Calculated properties

## SiC (I-4m2), neutral O interstitial, under +1% of biaxial strain in the (001) plane, 32-atom cell
PBE0@PBE results
theoretical widest gap near the Fermi level: 2.651 eV
theoretical gap between filled and empty levels: 2.651 eV
experiment: undoped SiC (6H, P63mc): band gap = 2.9 eV (298 K)

## trigonal AlScSe3 (P3m1), point defect Sn(Al), 1 in every 7 substituted
DFT-HSE06 results
theoretical widest gap near the Fermi level: 1.138 eV
theoretical gap between filled and empty levels: 0.735 eV
net spin moment of the cell: 1 μB
largest spin moment on one atom: 0.179 μB

## BaSi6N8O (Cm), Al substituting for Si (next to 3 N and 1 O), 1 in 12
DFT-HSE06 results
remark: doubtful: the run may have ended in a false, metastable or unconverged electronic or spin state
theoretical widest gap near the Fermi level: 5.202 eV
theoretical gap between filled and empty levels: 0.000 eV
net spin moment of the cell: 0.500 μB
largest spin moment on one atom: 0.094 μB

## monoclinic CuGaSSe (Cc, no. 9), +0.75% biaxial strain in the (001) plane, {001} in the parent tetragonal cell
DFT-r2SCAN results
theoretical widest gap near the Fermi level: 0.834 eV
theoretical gap between filled and empty levels: 0.834 eV
experiment: unstrained CuGaSSe (I-42d): band gap = 2.08 eV (experimental value quoted from Samanta)